LDA gives NiPt in R-3m (biaxially strained by +2.25% in the (10-10) plane, cell otherwise fixed) an electronic density of states near the Fermi level (within about 0.2 eV) of 1.694 states/eV per atom, an average v_F of 3.009 10⁵ m/s, a spin polarisation near the Fermi level of -69.01 % and a highest spin moment of any atom of 0.774 μ_B. Measurements on unstrained Ni0.5Pt0.5 (alloy, Fm-3m) find an ordered moment of 0.28 μB (for Ni, magnetic diffuse neutron scattering).
EV93 predicts that Ca4Pt2FeNiN2 in I4/mmm (+0.8% biaxial strain in the (001) plane) has a net magnetization of 0.19 μ_B/atom.
GGA-PBEsol gives Cu2Ga2SeTe3 in C2 (remark: doubtful: the gap is so narrow that the bands may be inverted) a harmonic mean of the directional hole effective masses of 0.108 m_e.
HSE12s predicts that Pt3Al in R-3m has a calculated band gap E_g of 0.00 eV.
PBEsol+D3(BJ)+SOC predicts that SrAc2S2H4 in I4/mmm has a harmonic mean of the directional hole effective masses of 0.364 m_e, a Hill-averaged shear modulus G_H of 44.87 GPa, a VRH-averaged elastic modulus E of 110.9 GPa, a c11 of 152.9 GPa and a c12 of 58.25 GPa.
GGA-PBEsol predicts that Pb3SnO6 in R-3 (uniaxial strain ∥ [11-20]: +1%) has a static ε_r of 48.6.
PBEsol+DMFT predicts that ZrVSn in I4/mmm has a largest local d moment surviving at long times in the paramagnet of 0.420 μ_B, a max. d-shell μ_inst of 1.990 μ_B and a QP mass enhancement of 1.337.
GGA-PBEsol gives Ga5N2As2Sb in R3m ((0001) plane strained biaxially by +2%) an E_strain of 6.970 meV per atom and a mean biaxial stress (tension positive) of 2.920 GPa.
optB88-vdW gives LiNbTe2 in P63/mmc (remark: without LO-TO splitting) a top zone-centre optical mode of 333 cm-1.
r²SCAN predicts that Sc3N2 in R-3m has a ΔH_f of -1.74 eV/atom.
rSCAN gives RbKCdS2 in I-4m2 a volume of 30.5 A^3/atom.
PET-MAD-S 1.6 (machine-learned potential) predicts that Cd5SSe3Te in R3m (uniaxial strain ∥ [11-20]: -2.4%) has a volume of 29.0 A^3/atom.
BEEF-vdW predicts that 2H-VSe2 (remark: without LO-TO splitting) has a top zone-centre optical mode of 338 cm-1.
r²SCAN gives BaSr4O5 in C2/m (remark: doubtful) a harmonic mean of the directional hole effective masses of 1.512 m_e.
MS-PBEl gives fluorite-type LaH2 ((110) plane strained biaxially by +3%) a volume of 15.8 A^3/atom. Experiment gives unstrained LaH2 (Fm-3m) a volume of 15.17 Å³/atom (diffraction).
HSE06 predicts that LuAgO in P4/nmm has a ΔH_f of -2.07 eV/atom.